Computed values

Cs2TaSCl5 (I4mm) by r2SCAN meta-GGA => static relative permittivity 6
ordered Mg0.5Zn0.5Hf0.5Ti0.5N2 (P2/m) by N12 (remark: doubtful: the cell and its end members may not have kept one structure) => alloy formation enthalpy from the P2/m parent compounds Mg2HfTiN4 and Zn2HfTiN4 -11.49 meV/atom
potassium rubidium yttrium iodide K2RbYI6 (R3) by PET-MAD-S 1.6 (machine-learned potential) => elastic stiffness c44 4.98 GPa, Voigt-Reuss-Hill Poisson ratio ν_VRH 0.353, longitudinal sound speed in the polycrystalline material 2.101 km s⁻¹, v_t (polycrystal) 1.001 km s⁻¹, Debye temperature derived from elastic moduli 91.38 K
AlGeO3 (P-31m), at 5 GPa by GGA-PBEsol => volume 11 Å³/atom
P2Se (P2_1/m), +1.5% biaxial strain in the (001) plane, other dimensions held by rVV10 => lowest q = 0 optical phonon frequency ν_opt (minus sign if imaginary) 57.99 1/cm
Pb2Ge3C (Imm2) by HSE06 hybrid DFT => lowest q = 0 optical phonon frequency ν_opt (minus sign if imaginary) 19.74 1/cm
Sr3Sc2O6 (I4/mmm) by r2SCAN meta-GGA (remark: without LO-TO splitting) => highest Γ-point phonon frequency 682 1/cm
TaNb2Rh3 (P4/mmm) by GGA-PBEsol => formation energy per atom -0.4 eV/atom
titanium tin platinum selenide TiSnPtSe6 (P312) by DFT-LDA (remark: doubtful: it relaxed to a cell whose proportions differ from the given one's by over 8%) => formation energy per atom -0.5 eV/atom
YScZr intermetallic (I4mm) by HSE06 hybrid DFT => calculated electronic band gap 0.0 eV
yttrium gold silicide YAuSi (P-6m2) by r2SCAN meta-GGA (remark: doubtful: it relaxed to a cell whose proportions differ from the given one's by over 8%) => mean ρ_0 × λ over crystal directions 15.12 10⁻¹⁶ Ω m², (ρλ)_ab 16.09 10⁻¹⁶ Ω m², ρ × λ parallel to the c axis 13.49 10⁻¹⁶ Ω m², Voigt-Reuss-Hill Poisson ratio ν_VRH 0.294, longitudinal sound speed in the polycrystalline material 4.532 km s⁻¹, v_t (polycrystal) 2.448 km s⁻¹
calcium tungsten oxide CaWO4 (I4_1/a), +1.5% uniaxial strain along [001] by r2SCAN meta-GGA (remark: without LO-TO splitting) => highest Γ-point phonon frequency 925 1/cm; vs observed: unstrained CaWO4 (I41/a): highest zone-centre phonon 910 cm⁻¹ (spontaneous Raman)